DFT results

Formula, Symmetry, System, Functional, Remark, Result, expt.
La₂Ba₂O₅, P4/mmm, keeping the Ba₂Y₂O₅ lattice, HSE06, -, computed band-gap energy 3.1 eV, -
InSbSe₄, P1, -, rVV10, -, formation energy per atom -0.2 eV/atom, -
Ir6LiAl5, Cmmm, -, r²SCAN, -, longest center-to-vertex distance in the Li coordination polyhedron 2.584 Å, -
Cu₂CeLaGe₂, P6̄m2, -, HSE06, -, mean atomic volume 22 Å^3/atom, -
ordered W₀.₈Mo₀.₂N, P6̄m2, -, PET-OMat-S (machine-learned potential), -, Hill shear modulus 133.8 GPa; VRH Young's modulus 356.9 GPa; C11 601.9 GPa; C12 217.9 GPa; C13 258.3 GPa; C33 557.0 GPa, -
Rh2O3(II)-type diiron trioxide, -, uniaxial [100] strain of +1%, PBEsol, doubtful, mean atomic volume 8 Å^3/atom, unstrained Fe2O3 (R-3c): volume = 10.06 Å³/atom (diffraction)
TiTa2Mo5, I4/mmm, "+1.6% uniaxial strain along [110], other dimensions held", EAM (force field), -, "E_strain 4.527 meV atom⁻¹; uniaxial stress (+ tensile, − compressive) 5.478 GPa", -
Ag7Al, Fmmm, +3% shear strain between [010] and [100], SevenNet-0 (machine-learned potential), -, E_strain 0.994 meV atom⁻¹; shearing stress (τ) 0.605 GPa, -
ordered SnHg₀.₅Zn₀.₅S₂, R3m, -, r²SCAN, -, mean atomic volume 28 Å^3/atom, -
Al₂AuPd, Fm3̄m, -, EAM (force field), -, mean atomic volume 17 Å^3/atom, -
Bi₃InSTe₅, Cm, -, rVV10, without LO-TO splitting, top zone-centre optical mode 199 cm⁻¹, -
ordered In₀.₅Al₀.₅Te, I4̄2d, -, r²SCAN, -, formation energy per atom -0.4 eV/atom, -
GaAsO₃, R3m, -, PBEsol, -, total (electronic + ionic) dielectric constant 10, -
W₃CrV₈, C2/m, -, HSEsol, -, average DOS within approximately ±0.4 eV of the Fermi level 0.880 states/eV per atom, -
Ga₂NbTi₂, P4/mbm, -, PET-OMat-S (machine-learned potential), -, mean atomic volume 17 Å^3/atom, -
Fe₂₅Pr₄Dy, Cmmm, -, PBE, -, mean atomic volume 15 Å^3/atom, -
GaCo₃, Cmcm, -, PBEsol, -, mean atomic volume 11 Å^3/atom, -
LuNiPb, P63mc, -, TM, -, computed band-gap energy 0.0 eV, -
AlB₂N₂As, P3m1, -, OFR2, -, computed band-gap energy 0.0 eV, -
Bi₂ZnK₂Na₂, R3̄m, -, PBE0, -, computed band-gap energy 1.5 eV, -
Sc2InGa2N5, P-1, P-1 order with 44% unlike pairs, GAM, doubtful: it includes the strain energy of another functional's geometry, formation energy per atom -0.2 eV/atom, -
Sn₄Co₂Y₃, P6̄, -, r²SCAN, -, calculated density 7.368 g/cm³; average nearest-neighbor distance ⟨d_NN⟩ 2.823 Å; cell length a 7.366 Å; lattice parameter c 4.122 Å; mean first-shell distance ⟨R⟩ for the Sn site 2.942 Å, -
bismuth disulfide, C2/c, -, PBEsol, doubtful, hole eff. mass (directional harmonic avg.) 0.264 m_0, -
C₁₀H₈N₂O₂Se, P1̄, -, rVV10, doubtful, m_e* 3.88 m_0, -
L12 Al₃Pu, -, biaxially strained by +3% in the (001) plane, PBEsol, -, calculated density 6.957 g/cm³; average nearest-neighbor distance ⟨d_NN⟩ 2.993 Å; shortest Al nearest-neighbour distance 2.993 Å; longest center-to-vertex distance in the Al coordination polyhedron 3.064 Å; out-of-plane strain ε_⊥ for the (001) orientation -1.837 %, "unstrained Al3Pu (cubic, Pm-3m): density = 6.862 g/cm³ (form stable above 1483 K, X-ray density)"
wurtzite gallium monophosphide, -, sheared by +3% between the [11̄00] and [0001] axes, EV93, -, computed band-gap energy 1.7 eV, "GaP (P63mc): band gap = 2.19 eV (nanostructure, film, 10 K, photoluminescence excitation)"
PtCdSr₃O₆, R3̄c, -, GW (G0W0 from r2SCAN), -, computed lowest direct bandgap 3.753 eV, -
Bi₂MgCaRb₂, P4̄m2, -, r²SCAN, -, m_e* 0.12 m_0, -
Rh₄Fe₃Si, I4/mmm, -, HISS, -, total magnetic moment per atom 0.0 Bohr magnetons per atom, -
Ag2ScAlSTe3, P1, on the lattice of Ag2AlGaSTe3, HSE06, -, average nearest-neighbor distance ⟨d_NN⟩ 2.468 Å; average distance from the Sc site to its 4 nearest neighbors 2.674 Å, -
orthorhombic yttrium monoaluminate, -, biaxially strained by +2% in the (100) plane, DD-PBE0, -, computed lowest direct bandgap 7.781 eV, -
Cd3In, Pm-3m, +2.4% biaxial strain in the (001) plane, PBEsol+D3(BJ), -, average DOS within approximately ±0.2 eV of the Fermi level 0.373 states/eV per atom; ⟨v_F⟩ 13.10 10⁵ m/s, -